Simulation summary

NaCl-type silver monochloride / GGA-PBEsol / harmonic average of the effective mass of holes over crystal directions 0.629 mₑ
AuCuI2 in R3m / HSE / calculated direct gap E_g,dir 1.511 eV
Zr3Cl4F2, nanosheet / GGA-PBEsol / harmonic average of the effective mass of holes over crystal directions 0.495 mₑ
ordered Sn0.25Ge0.75 in R3m / GGA-PBE / DOS near E_F (about ±0.2 eV) 0.080 states/eV per atom
Ga2AlSb3 in P3m1 / MACE-MPA-0 (machine-learned potential) / single-crystal elastic constant C44 22.11 GPa
cubic ReO3 in Pm-3m / GGA-PBEsol (remark: doubtful) / cell volume per atom 13.4 Å3/atom [experiment: volume 13.02 Å³/atom (diffraction)]
copper monobromide in P63/mmc / PET-MAD-S 1.6+D3(BJ) (machine-learned potential) / formation enthalpy -0.38 eV/atom [experiment: CuBr (sphalerite, F-43m): formation enthalpy -104.6 kJ/mol]
O3-nickel(IV) oxide, (0001) in-plane biaxial strain of -1.2% / PBE+D3(BJ) / conduction-band effective mass 1.03 mₑ
TaSe2, sheet, on the lattice of TaS2 / WC / DOS near E_F (about ±0.2 eV) 0.892 states/eV per atom
ordered Ge0.5Si2.5N4 in Pm, (010) in-plane biaxial strain of -0.5% / PET-OMat-S (machine-learned potential) / energy difference ΔE with respect to the unstrained lattice 0.822 meV/atom / mean in-plane stress (negative in compression) -2.468 GPa
InGaN2 in P-4m2 / PBE+D3(BJ) / calculated direct gap E_g,dir 0.225 eV [experiment: In0.5Ga0.5N (alloy, wurtzite, P63mc): band gap 1.75 eV (film, 295 K, optical absorption)]
AgAl in P-6m2, (0001) in-plane biaxial strain of -2% / GGA-PBEsol (remark: doubtful) / energy difference ΔE with respect to the unstrained lattice 6.702 meV/atom